MnTl2Cl6 [#225]
functional: r2SCAN
formation energy: -1.25 eV per atom

KCs2As [#129]
functional: r²SCAN+rVV10
magnetization M: 0.00 μB per atom

AgBaTeF [#129]
functional: DD-r²SCANH with spin-orbit coupling
calculated band-gap energy: 2.85 eV

PaOF3 [R3m]
functional: r²SCAN+rVV10
cell volume per atom: 15.3 Å³ per atom

Ge2HS4Cl [#1]
functional: r²SCAN+D4
cell volume per atom: 25.9 Å³ per atom

Zn3MnO4 [P3m1]
functional: r²SCAN+U+rVV10
spin-spiral energy gain over the lowest collinear state: 12.4 meV per magnetic atom
spin rotation per unit length along the spiral propagation direction: 759 ° per nm
modulation period of the spiral spin structure: 5 angstrom
spin-spiral turn angle between the closest neighbors that turn, measured from collinear alignment: 60 degrees

hexagonal NiFeGe
functional: r2SCAN
cell volume per atom: 12.1 Å³ per atom

VTi2C2 [#15]
functional: r2SCAN
calculated density: 4.94 g/cc
energy above the lowest-energy combination of other phases: 89 meV/atom
cohesive energy E_c: 6.60 eV per atom
N(E_F): 0.43 per eV per atom

Ta2KO4Cl2F [#139]
functional: r²SCAN+rVV10
shear modulus of elasticity: 38.1 GPa
Young's modulus: 93.3 GPa

TiCrCsCl6 [#74]
functional: PBE
magnetization M: 0.56 μB per atom

Ca2H(BH4)3 [P1]
functional: r2SCAN
calculated density: 1.07 g/cc
energy above the lowest-energy combination of other phases: 31 meV/atom
cohesive energy E_c: 3.35 eV per atom

vanadium(III) oxyfluoride [#84]
functional: PBE
shear modulus of elasticity: 66 GPa
Young's modulus: 171 GPa

Bi2ZnNi2Zr [#115]
functional: r2SCAN
calculated density: 9.76 g/cc
cohesive energy E_c: 3.76 eV per atom
N(E_F): 0.18 per eV per atom

Fe2CuAl [F-43m]
functional: r2SCAN
magnetization M: 1.25 μB per atom
expt.: saturation moment per atom 0.825 μB (polycrystal, 5 K, SQUID magnetometry at 5 T)

PdEuKO3 [#12]
functional: PBEsol
PBEsol E_g of the non-f bands at the Hubbard-I valence: 0.5 eV

KCuTe [P63/mmc]
functional: r2SCAN
calculated density: 4.45 g/cc
energy above the lowest-energy combination of other phases: -18 meV/atom
cohesive energy E_c: 3.04 eV per atom

Sc2CF2 [R-3m]
functional: r²SCAN+rVV10
bulk modulus B: 64 GPa

SnZrS3 [#62]
functional: PBE
formation energy: -1.13 eV per atom

CoY5Ge3 [#193]
functional: r2SCAN
maximum local moment m_max: 1.33 μB
J_s: 0.01 T
unsigned degree of spin polarisation at E_F: 60 %
energetic preference for ferromagnetism over the lowest-lying alternative ordering: 36 meV per magnetic atom

CoMn2F6 [P2/m]
functional: r²SCAN+U
calculated density: 4.10 g/cc
energy above the lowest-energy combination of other phases: 76 meV/atom

La2CI2 [R-3m]
functional: HSE06
calculated band-gap energy: 0.97 eV

tetrafluorophosphorane [#63]
functional: r²SCAN+D4
formation energy: -2.27 eV per atom

NiFe2O2F4 [C2/m]
functional: r²SCAN+rVV10
magnetization M: 0.89 μB per atom

Ti5CAs3 [#193]
functional: r2SCAN
formation energy: -1.01 eV per atom